First-principles data

CaPt3P (I4mm) by MACE-MPA-0 (machine-learned potential) → elastic constant C44 39.67 GPa, Poisson's ratio (Hill average) 0.370, longitudinal speed of sound in a polycrystal 3.874 km/s, transverse speed of sound in a polycrystal 1.761 km/s, elastic Debye temperature 226.2 K
ScNi4Cu (F-43m, No. 216), pressure: 2 GPa by hybrid DFT (HSE06) → volume 12.2 Å³ per atom
K2NaInBr4 (P2/m) by rev-vdW-DF2 → electron effective mass 0.57 electron masses
YPd6Sb (P4/mmm) by MACE-MPA-0 (machine-learned potential) (remark: without LO-TO splitting) → highest zone-center phonon 178 cm⁻¹
monoclinic NO2 by PBEsol+D3 → volume 12.0 Å³ per atom; vs measured: volume 13.54 Å³/atom (228 K, diffraction)
ordered Sc0.5Ga0.25Al0.25N (P2/m, No. 10) by B3PW91 → calculated smallest direct gap 2.610 eV
WMnFeAl (F-43m, No. 216) by DFT (LDA) → formation energy -0.32 eV per atom
GaSi5 (P-6m2, No. 187) by r2SCAN+SOC → volume 14.5 Å³ per atom
Ir5Cu (P4/mmm, No. 123) by rSCAN → density of states within about 0.2 eV of the Fermi level 0.905 states/eV per atom
LiAuH2 (R-3m, No. 166), -3% [11-20] uniaxial strain by hybrid DFT (HSE06) → lowest optical phonon at the zone centre (negative if imaginary) 211.3 cm⁻¹
perovskite Ti3AlC, (001) in-plane biaxial strain of +2.4%, no out-of-plane cell relaxation by HSE03 (remark: without LO-TO splitting) → highest zone-center phonon 705 cm⁻¹
TiVSn2O8 (Immm) by AM05 → magnetic moment 0.08 μB per atom
AuSnSb2 (Cmmm, No. 65) by rev-vdW-DF2 → formation energy 0.02 eV per atom
RbInO2 (R-3m), +1.5% uniaxial strain along [0001] by BEEF-vdW → volume 16.6 Å³ per atom
Cu4SnSiS6 (Cm), -1.2% biaxial strain in the (001) plane by hybrid DFT (HSE06) → calculated smallest direct gap 1.550 eV, energy relative to the unstrained cell 2.375 meV/atom, mean in-plane stress, positive in tension -1.660 GPa; vs measured: unstrained Cu2Sn0.5Si0.5S3 (alloy, Cc): band gap 1.4 eV
Ca2AuBi (Fm-3m) by hybrid DFT (HSE06) (remark: without LO-TO splitting) → highest zone-center phonon 172 cm⁻¹